Formula & Space group & Case & Method & Cell volume per atom [Å^3/atom] & expt. \\
\hline
Y$_{2}$LuZn$_{6}$Al$_{6}$ & Fmmm, No. 69 & - & PET-OMat-S (machine-learned potential) & 18.4 & - \\
Cu$_{2}$SnTe$_{3}$ & Imm2, No. 44 & at 2 GPa & PET-OMat-S (machine-learned potential) & 28.3 & - \\
Ca4O2TeSe & Amm2 & - & SG4 & 22.1 & - \\
Co$_{5}$CuAl$_{4}$ & P4/mmm, No. 123 & at 2.5 GPa & r²SCAN+rVV10 & 11.1 & - \\
SrCu2O2 & I41/amd & +1.5% uniaxial strain along [110] & HSE06 hybrid DFT & 15.0 & - \\
RuAu$_{3}$Al$_{4}$ & P4/mmm, No. 123 & - & HSE06 hybrid DFT & 15.2 & - \\
AlMo$_{5}$ & Cmmm, No. 65 & -0.75% biaxial strain in the (010) plane & r2SCAN meta-GGA & 15.4 & - \\
SrZn3Ga & I4mm & -0.75% biaxial strain in the (110) plane & PET-OMAD-S (machine-learned potential) & 19.4 & - \\
KTaO$_{2}$ & R3m, No. 160 & - & DFT (PBEsol) & 12.5 & - \\
ScIn$_{2}$AlN$_{4}$ & I4/mmm, No. 139 & - & MACE-MPA-0 (machine-learned potential) & 11.6 & - \\
BaBiCuSe3 & Cmcm & - & MACE-MPA-0 (machine-learned potential) & 27.6 & - \\
CaCu2Al & R-3m & - & optB88-vdW+U & 19.2 & - \\
Ag$_{2}$ZnSiS$_{2}$Te$_{2}$ & Cm, No. 8 & - & HSE06 hybrid DFT & 25.2 & - \\
PdPt$_{2}$SbTe & P2$_{1}$/m, No. 11 & - & rMS-RPBEl & 20.0 & - \\
Ba$_{2}$MnP$_{2}$O$_{8}$ & C2/m, No. 12 & +0.8% biaxial strain in the (001) plane & DFT (PBEsol) & 16.3 & unstrained Ba2MnP2O8 (P21/c): volume = 14.89 Å³/atom (diffraction) \\
Yb$_{3}$InC & Pm$\bar{3}$m, No. 221 & - & GAM & 26.4 & - \\
Au$_{3}$Cu & I4/mmm, No. 139 & - & r2SCAN meta-GGA & 16.2 & Au3Cu (Pm-3m): volume = 17.07 Å³/atom (diffraction) \\
SrLaVO$_{4}$ & Cmcm, No. 63 & - & DFT (PBEsol) & 13.1 & - \\
ZrGa2-type TiAl$_{2}$ & - & at 1.5 GPa & r2SCAN meta-GGA & 15.5 & TiAl2 (Cmmm) at ambient pressure: volume = 16.09 Å³/atom (diffraction) \\
C3H9In & P42/n & at 3 GPa & DFT-LDA & 7.8 & C3H9In (P42/n) at ambient pressure: volume = 10.27 Å³/atom (100 K, diffraction) \\
SnGeSe$_{2}$ & R$\bar{3}$m, No. 166 & - & r2SCAN meta-GGA & 24.6 & - \\
FeCoPd$_{6}$ & P4/mmm, No. 123 & at 2.5 GPa & EAM (force field) & 13.8 & - \\
BaYCo$_{4}$P$_{4}$ & P4/mmm, No. 123 & at 3 GPa & DFT (PBEsol) & 14.8 & - \\
Mg$_{2}$AlO$_{4}$ & I4/mmm, No. 139 & - & DFT (PBEsol) & 9.9 & - \\